Computed values

Calculations on wurtzite SiGe (P63mc) with PBEsol yield a shear modulus (Hill average) of 56.03 GPa, a Young's modulus (Hill average) of 136.9 GPa, an elastic constant C11 of 166.2 GPa, an elastic constant C12 of 46.41 GPa and an elastic constant C13 of 30.54 GPa.
Calculations on FeNi4Cd3 (P4/mmm) with MACE-MPA-0 (machine-learned potential) yield a shear modulus (Hill average) of 39.81 GPa, a Young's modulus (Hill average) of 107.3 GPa, an elastic constant C11 of 151.8 GPa, an elastic constant C12 of 97.05 GPa, an elastic constant C13 of 108.8 GPa and an elastic constant C33 of 126.7 GPa.
With SevenNet-l3i5 (machine-learned potential), we obtain for Ba2MgRhO6 (#225) (remark: not the ground state) a shear modulus (Hill average) of 51.03 GPa, a Young's modulus (Hill average) of 133.9 GPa, a Poisson's ratio (Hill average) of 0.312, a longitudinal speed of sound in a polycrystal of 5.561 km/s, a transverse speed of sound in a polycrystal of 2.905 km/s and an elastic Debye temperature of 404.6 K.
With PET-OMAD-S (machine-learned potential), we obtain for AsInS2 (R3m) (remark: doubtful: it relaxed to a cell whose proportions differ from the given one's by over 8%) a shear modulus (Hill average) of 19.60 GPa, a Young's modulus (Hill average) of 49.78 GPa, an elastic constant C11 of 67.35 GPa, an elastic constant C12 of 25.48 GPa, an elastic constant C13 of 22.88 GPa and an elastic constant C33 of 50.84 GPa.
Calculations on SnSi5N8 (#82) with PET-OMAD-S (machine-learned potential) yield a shear modulus (Hill average) of 108.6 GPa, a Young's modulus (Hill average) of 281.6 GPa, an elastic constant C11 of 323.4 GPa, an elastic constant C12 of 189.9 GPa, an elastic constant C13 of 187.6 GPa and an elastic constant C33 of 303.4 GPa.
With CHGNet 0.3.0 (machine-learned potential), we obtain for Np (Pnma) a shear modulus (Hill average) of 33.18 GPa, a Young's modulus (Hill average) of 94.41 GPa, a Poisson's ratio (Hill average) of 0.422, a longitudinal speed of sound in a polycrystal of 3.404 km/s, a transverse speed of sound in a polycrystal of 1.247 km/s and an elastic Debye temperature of 159.6 K. Experimentally, it has a shear modulus of 82.8 GPa (polycrystal, 298 K, ultrasonic pulse overlap), a Young's modulus of 200 GPa (polycrystal, 298 K, From ultrasonic longitudinal and shear speeds), a Poisson's ratio of 0.22 (polycrystal, 298 K, From ultrasonic longitudinal and shear speeds), a longitudinal speed of sound of 3.34 km/s (polycrystal, 298 K, Ultrasonic pulse overlap), a transverse speed of sound of 2 km/s (polycrystal, 298 K, Ultrasonic pulse overlap) and a Debye temperature of 188 K (determined at low temperature).
Calculations on C8H10INO (P-1) with rVV10 yield a shear modulus (Hill average) of 6.49 GPa, a Young's modulus (Hill average) of 17.24 GPa and a Poisson's ratio (Hill average) of 0.328.
With PET-OMAD-S (machine-learned potential), we obtain for Zr3CP (Cmcm) a shear modulus (Hill average) of 94.41 GPa, a Young's modulus (Hill average) of 235.0 GPa, a Poisson's ratio (Hill average) of 0.245, a longitudinal speed of sound in a polycrystal of 6.552 km/s, a transverse speed of sound in a polycrystal of 3.809 km/s and an elastic Debye temperature of 497.6 K.
With r2SCAN, we obtain for Ru2NiSnSi2 (P4/mmm) (on the lattice of Ru2NiGeSi2) (remark: doubtful: a control may not isolate what it is meant to, or may not be quite as described) a shear modulus (Hill average) of 93.27 GPa, a Young's modulus (Hill average) of 254.2 GPa, an elastic constant C11 of 440.8 GPa, an elastic constant C12 of 206.6 GPa, an elastic constant C13 of 257.7 GPa and an elastic constant C33 of 458.8 GPa.
With PET-MAD-S 1.6 (machine-learned potential), we obtain for La2Pd2O7 (#227) a shear modulus (Hill average) of 75.80 GPa, a Young's modulus (Hill average) of 199.0 GPa, an elastic constant C11 of 253.3 GPa, an elastic constant C12 of 138.6 GPa, an elastic constant C44 of 91.37 GPa and a Poisson's ratio (Hill average) of 0.312.
Calculations on Ba4Au2O (#11) with MACE-MPA-0 (machine-learned potential) yield a shear modulus (Hill average) of 7.80 GPa, a Young's modulus (Hill average) of 20.44 GPa, a Poisson's ratio (Hill average) of 0.311, a longitudinal speed of sound in a polycrystal of 2.214 km/s, a transverse speed of sound in a polycrystal of 1.159 km/s and an elastic Debye temperature of 113.6 K.
With MACE-MPA-0+D3(BJ) (machine-learned potential), we obtain for BeCu2I4 (#121) a shear modulus (Hill average) of 13.10 GPa, a Young's modulus (Hill average) of 33.82 GPa, an elastic constant C11 of 39.35 GPa, an elastic constant C12 of 18.24 GPa, an elastic constant C13 of 22.83 GPa and an elastic constant C33 of 35.68 GPa.
Calculations on ScGaTa2O8 (#8) with MACE-MPA-0 (machine-learned potential) yield a shear modulus (Hill average) of 55.96 GPa, a Young's modulus (Hill average) of 150.3 GPa, a Poisson's ratio (Hill average) of 0.343, a longitudinal speed of sound in a polycrystal of 6.144 km/s, a transverse speed of sound in a polycrystal of 3.004 km/s and an elastic Debye temperature of 422.0 K.
Calculations on Cu2ZnPbTe4 (#39) with MACE-MPA-0 (machine-learned potential) yield a shear modulus (Hill average) of 8.31 GPa, a Young's modulus (Hill average) of 23.11 GPa, a Poisson's ratio (Hill average) of 0.391, a longitudinal speed of sound in a polycrystal of 2.746 km/s, a transverse speed of sound in a polycrystal of 1.164 km/s and an elastic Debye temperature of 125.0 K.
Calculations on Fe6CN2 (P-31m) with SevenNet-0 (machine-learned potential) yield a shear modulus (Hill average) of 63.65 GPa, a Young's modulus (Hill average) of 174.4 GPa, an elastic constant C11 of 285.6 GPa, an elastic constant C12 of 186.7 GPa, an elastic constant C13 of 186.9 GPa and an elastic constant C33 of 319.0 GPa.
With PET-OMat-S (machine-learned potential), we obtain for Mo3GaC2 (#194) a shear modulus (Hill average) of 100.7 GPa, a Young's modulus (Hill average) of 258.8 GPa, an elastic constant C11 of 314.1 GPa, an elastic constant C12 of 112.0 GPa, an elastic constant C13 of 162.7 GPa and an elastic constant C33 of 304.1 GPa.